Calculated properties

Compound	Symmetry	System	Method	Theoretical E_g [eV]	measured
Sc4CP2	No. 55	(1 0 0) surface, 12.9 Å film	SCAN+rVV10	0.00	-
AuPt3Sb8	No. 148	(0001) surface, 11.3 Å film	HISS	0.00	-
InIr2W	No. 123	-	HSE06	0.00	-
Al5Ir2NiCo2	No. 8	-	PBEsol+SOC	0.00	-
ZrBaO3	No. 167	(10-10) surface, 5.1 Å film	HSEsol	4.17	bulk ZrBaO3 (cubic perovskite, Pm-3m): band gap 5.3 eV
AlCa2Sr	No. 99	(1 1 0) surface, 5.4 Å film	rMS-RPBEl	0.00	-
Ge2STe	P21/m	(110) surface, 9.9 Å film	HSEsol+SOC	1.13	-
Sn2TiS2Se4	No. 12	-	mBEEF	0.28	-
NiRuY2	No. 225	(1 1 0) surface, 4.7 Å film	HSEsol	0.00	-
NiYGe3	No. 65	-	HSE06	0.00	band gap 0 eV (a metal, no gap)
Mg2Zn3S2Te3	R3m	(11-20) surface, 8.4 Å film	r2SCAN	2.57	-
Y3Ge2	No. 127	-	HSE06	0.00	-
Al4Pd3Mn	No. 123	(1 1 0) surface, 4.2 Å film	HSE06	0.00	-
KBrF6	No. 166	-	HSE06	5.25	-
PbCd4Te5	Imm2	(100) surface, 9.2 Å film	HSE12	2.15	-
Pb2SrF6	No. 71	(0 0 1) surface, 18.6 Å film	r2SCAN+rVV10+SOC	4.20	-